First-principles data

ScAlN2 (Pmmn)
functional: GGA-PBEsol
mean atomic volume: 9.8 Å3/atom

FePb (P6/mmm)
functional: GGA-PBEsol
mean atomic volume: 19.1 Å3/atom

HfIr2Mg (Fm-3m)
functional: PET-OMAD-S (machine-learned potential)
mean atomic volume: 15.8 Å3/atom

L12 AuCu3
functional: HISS
mean atomic volume: 13.4 Å3/atom
lab value: volume 13.08 Å³/atom (diffraction)

Al2Ru (I4/mmm), -0.75% strain applied along the [110] axis
functional: HSE
mean atomic volume: 13.6 Å3/atom

SnGe5Se5Te (P3m1), at 1.5 GPa
functional: GGA-PBEsol
mean atomic volume: 22.7 Å3/atom

Ba2Sb2Sr (P-3m1)
functional: vdW-DF2
mean atomic volume: 46.1 Å3/atom

InN4ScY2 (P4/mmm), biaxially strained by +3% in the (001) plane
functional: optB86b-vdW
mean atomic volume: 14.0 Å3/atom

Al4N3P (P3m1)
functional: PET-OMat-S (machine-learned potential)
mean atomic volume: 12.6 Å3/atom

Hf2OSi (P6_3/mmc)
functional: LDA
mean atomic volume: 13.9 Å3/atom

marcasite-type RuAs2 (Pnnm), +2% uniaxial strain along [001]
functional: LDA
mean atomic volume: 16.5 Å3/atom
lab value: unstrained RuAs2 (Pnnm): volume 16.61 Å³/atom (diffraction)

AlBN2 (Cm)
functional: SCAN+rVV10
mean atomic volume: 8.6 Å3/atom

GeK3Se3 (C2/m), biaxially strained by -3.6% in the (010) plane
functional: PET-MAD-S 1.6+D3(BJ) (machine-learned potential)
mean atomic volume: 29.3 Å3/atom

In2La5N2Ti (I4/mmm)
functional: GGA-PBEsol
mean atomic volume: 23.8 Å3/atom

Cd4SSe2Te (R3m), -2% biaxial strain in the (10-10) plane
functional: Stillinger-Weber (force field)
mean atomic volume: 27.7 Å3/atom

Ca4PSn (P4/mmm)
functional: MS2
mean atomic volume: 30.9 Å3/atom

AgCuSe4SiZn (I-4)
functional: SCAN0
mean atomic volume: 22.4 Å3/atom

3C-gallium monophosphide
functional: MS-PBEl
mean atomic volume: 20.7 Å3/atom
lab value: volume 20.24 Å³/atom (diffraction)

CHf2S MAX phase (P6_3/mmc)
functional: SevenNet-0 (machine-learned potential)
mean atomic volume: 14.9 Å3/atom

AgScSe3Sr (Cmcm)
functional: r²SCANh
mean atomic volume: 24.1 Å3/atom

Hf3O8Pb (Immm), biaxially strained by -3% in the (001) plane
functional: SevenNet-0 (machine-learned potential)
mean atomic volume: 12.5 Å3/atom

CsNaPdH2 (I4mm), -0.75% biaxial strain in the (001) plane
functional: r²SCAN
mean atomic volume: 22.2 Å3/atom

N3PSr4 (Cm)
functional: GGA-PBEsol
mean atomic volume: 23.8 Å3/atom

S5Sn4 (I4/m), biaxially strained by +1.2% in the (110) plane
functional: PET-OMAD-S (machine-learned potential)
mean atomic volume: 24.0 Å3/atom

ordered Mg0.75Zn0.25O (Imm2)
functional: MACE-MPA-0 (machine-learned potential)
mean atomic volume: 11.4 Å3/atom

AgAuInMg (F-43m)
functional: r²SCAN
mean atomic volume: 18.6 Å3/atom

WSTe (P-3m1), +1.6% biaxial strain in the (0001) plane
functional: rev-vdW-DF2
mean atomic volume: 22.2 Å3/atom

ordered MgS0.5Se0.5 (P-4m2)
functional: LDA
mean atomic volume: 23.5 Å3/atom

V2Ru (P4/mmm)
functional: SevenNet-l3i5 (machine-learned potential)
mean atomic volume: 13.5 Å3/atom

NbRu (P4/nmm)
functional: LDA
mean atomic volume: 15.4 Å3/atom
lab value: NbRu (P4/mmm): volume 15.21 Å³/atom (diffraction)

Hg3ZnSe2Te2 (Amm2)
functional: r²SCAN
mean atomic volume: 30.6 Å3/atom

As2In3PTe3Zn3 (Cm)
functional: HSE
mean atomic volume: 28.3 Å3/atom